| formula | space group | functional | remark | result | measured |
|---|---|---|---|---|---|
| Cs3AuSn4 | Imm2, no. 44 | r2SCAN | - | atomic volume 44.6 A^3/atom | - |
| ordered SiSe0.5S1.5 | P2221, no. 17 | r²SCANh | - | atomic volume 23.3 A^3/atom | - |
| PdCrF6 | P-1, no. 2 | r2SCAN | - | crystal density 4.72 g cm⁻³; signed distance to the hull of all other phases (positive above) 31 meV per atom; E_coh 3.87 eV atom⁻¹ | - |
| BeB2C2 | Pmmn, no. 59 | PBE | - | crystal density 2.32 g cm⁻³; signed distance to the hull of all other phases (positive above) 23 meV per atom; E_coh 6.49 eV atom⁻¹ | - |
| Ba2ThO4 | I4/mmm, no. 139 | r2SCAN | - | atomic volume 20.2 A^3/atom | - |
| Hg2CmF7 | Aem2, no. 39 | r2SCAN | - | maximum local moment m_max 6.41 μ_B; saturation magnetisation μ_0M_s 0.00 T; energy gain of the FM state over the most stable alternative spin configuration -3 meV per magnetic atom | - |
| Ba4Gd2Co2O11 | Cm, no. 8 | r2SCAN | - | maximum local moment m_max 6.77 μ_B; saturation magnetisation μ_0M_s 0.15 T | - |
| LiMoNS | Cm, no. 8 | r²SCAN+rVV10 | - | atomic volume 11.8 A^3/atom | - |
| SmIr2Ge2 | P4/nmm, no. 129 | r2SCAN | 4f moments left out | net spin moment 0.00 μB/atom | - |
| BaOs2P2 | I4/mmm | PBE | - | formation energy -0.69 eV atom⁻¹ | - |
| Zn2P2S6 | C2/m, no. 12 | r²SCANh | - | calculated band gap 3.17 eV | band gap = 3.3 eV (optical absorption) |
| SnF4 | I4/mmm, no. 139 | optB86b-vdW | - | net spin moment 0.00 μB/atom | - |
| Ti2TcPt | Fm-3m, no. 225 | r2SCAN | - | atomic volume 15.0 A^3/atom | - |
| Pb2SnF6 | Imm2, no. 44 | DD-r²SCANH with spin-orbit coupling | - | energy by which the lowest direct gap exceeds the band gap with the DD-r2SCANH functional 0.09 eV | - |
| Ga3P4H3 | Cm | r2SCAN | - | atomic volume 17.0 A^3/atom | - |
| BaSrPt2As2 | P63/mmc, no. 194 | r2SCAN | - | atomic volume 24.8 A^3/atom | - |
| BiMgF7 | Imma | r2SCAN | - | ΔE for F2 release 1.31 eV per molecule; weight fraction released as F2 in the first step 10.4 % | - |
| Mn6WO12 | R-3, no. 148 | r²SCAN+U | - | atomic volume 10.9 A^3/atom | - |
| Gd2HfOs6 | R-3m, no. 166 | r2SCAN | - | compression modulus 239 GPa | - |
| SO2F2 | P41212, no. 92 | r²SCAN+D4 | - | atomic volume 14.7 A^3/atom | - |
| CuCr2Se3Cl | R-3m, no. 166 | r2SCAN | - | net spin moment 0.86 μB/atom | CuCr2Se3Cl (spinel, Fd-3m): saturation moment per atom = 0.629 μB |
| LiTiOsSi | F-43m, no. 216 | PBE | - | formation energy -0.50 eV atom⁻¹ | - |
| RbCo2F7 | P4/mbm | r2SCAN | - | atomic volume 14.3 A^3/atom | - |
| LaRh3InSe2 | R-3m | the learned potential PET-MAD, at its own relaxed structure and not DFT's | - | MLFF-relaxed volume 19.94 A^3/atom; formation energy of the structure optimised solely with a machine-learnt potential -0.949 eV atom⁻¹; E_hull (ML potential only, no DFT relaxation) 103 meV per atom | - |
| Co9Ni7H4 | P-3m1 | PBEsol+DMFT at 600 K with a fixed double counting, paramagnetic | - | paramagnetic DMFT band gap 0.0 eV; effective mass enhancement from dynamical mean-field theory 2.0; electronic specific heat coefficient γ per formula unit from dynamical mean-field theory 145.1 mJ/(mol K²); maximum DMFT instantaneous local moment √⟨m_z²⟩ 1.65 μ_B; largest screened local moment along one axis from paramagnetic DMFT 0.8 μ_B | - |
| BaPt3ZnSi4 | Cmcm, no. 63 | PBEsol | - | atomic volume 17.6 A^3/atom | - |
| KAuO2 | Pmmm | rev-vdW-DF2 | - | crystal density 6.98 g cm⁻³; signed distance to the hull of all other phases (positive above) -99 meV per atom | density = 7.06 g/cm³ (X-ray powder diffraction) |
| Fr2GeF6 | Fm-3m, no. 225 | r²SCAN+rVV10 | - | net spin moment 0.00 μB/atom | - |
| FeTaO4 | Cmmm | HSE06 | - | lowering of the HSE06 energy gap when all spins are set parallel 0.59 eV; HSE06 band gap in the ferromagnetic state 2.71 eV | - |
| Zn2B2O5 | C2, no. 5 | HSE06 | - | calculated min. direct gap 5.50 eV; crystal density 4.01 g cm⁻³; signed distance to the hull of all other phases (positive above) 70 meV per atom | - |
| TiIrP | Pnma, no. 62 | r2SCAN | - | formation energy -1.13 eV atom⁻¹ | - |
| MnFe2TcO6 | R32, no. 155 | r²SCAN+U | - | crystal density 5.62 g cm⁻³; signed distance to the hull of all other phases (positive above) 42 meV per atom | - |